DFT results

Q: What does CHGNet 0.3.0 (machine-learned potential) give for SbTaO4 (Cmmm)?
A: The shear modulus (Hill average) is 43.75 GPa, the Young's modulus (Hill average) is 120.3 GPa, the Poisson's ratio (Hill average) is 0.375, the longitudinal speed of sound in a polycrystal is 5.467 km/s, the transverse speed of sound in a polycrystal is 2.447 km/s and the elastic Debye temperature is 341.9 K.

Q: What does SevenNet-0 (machine-learned potential) give for Al2TiLaO6 (P4/mmm)?
A: The shear modulus (Hill average) is 89.87 GPa, the Young's modulus (Hill average) is 237.2 GPa, the elastic constant C11 is 341.6 GPa, the elastic constant C12 is 176.1 GPa, the elastic constant C13 is 144.5 GPa and the elastic constant C33 is 362.7 GPa.

Q: What does PBE give for TiSiO4 (P2) (remark: doubtful: it includes the strain energy of another functional's geometry)?
A: The formation energy is -2.8 eV/atom.

Task: estimate the PBEsol result for Ni3Hf2Si4 (Cmce).
Answer: density of states within about 0.4 eV of the Fermi level 0.388 states/eV per atom

Task: estimate the r²SCAN+rVV10 result for ZrSSe (C2/m).
Answer: hole mass (harmonic mean over directions) 0.452 m_e

Q: What does RPBE give for CuMgSrAs2 (P3m1)?
A: The volume is 24 Å³/atom.

Q: What does PBEsol+D3(BJ) give for GaInCdS4 (P222)?
A: The transverse speed of sound in a polycrystal is 2.109 km/s and the elastic Debye temperature is 248.8 K.

Task: estimate the HSE06 result for NbTaK2O6 (R3m) (at p = 4 GPa).
Answer: computed band gap 3.4 eV
As measured, KTa0.5Nb0.5O3 (alloy) at ambient pressure has a band gap of 3.6 eV.

Q: What does PBE give for Co5PdNi (Cm) (-2% biaxial strain in the (001) plane)?
A: The density of states within about 0.2 eV of the Fermi level is 1.095 states/eV per atom, the spin polarisation near the Fermi level is -73.67 %, the largest spin moment on one atom is 1.774 μB and the mean in-plane stress, positive in tension is -6.067 GPa.

Task: estimate the r²SCAN+D3(BJ) result for Ga3InS4 (P3m1) (at the lattice parameters of InGa3Se4).
Answer: lowest optical phonon at the zone centre (negative if imaginary) 13.39 cm⁻¹

Q: What does LDA give for In5Ga3Se8 (P3m1) (+1.2% shear strain between [0001] and [1-100])?
A: The computed band gap is 0.2 eV.

Task: estimate the PET-OMat-S+D3(BJ) (machine-learned potential) result for BeBaSe2 (P3m1).
Answer: formation energy -0.8 eV/atom

Task: estimate the WC result for 3C-SiC (uniaxially strained by +1.2% along [001]).
Answer: volume 10 Å³/atom
Experimentally, unstrained SiC (F-43m) has a volume of 10.35 Å³/atom (diffraction).

Task: estimate the MS2 result for NbTi3 (Pm-3m).
Answer: density of states within about 0.2 eV of the Fermi level 1.475 states/eV per atom and mean Fermi velocity 3.461 10⁵ m/s

Task: estimate the PBE result for SiGeO4 (Cmmm).
Answer: volume 9 Å³/atom

Task: estimate the r2SCAN result for a nanosheet of SnZrSe2Te2.
Answer: density of states within about 0.2 eV of the Fermi level 0.260 states/eV per atom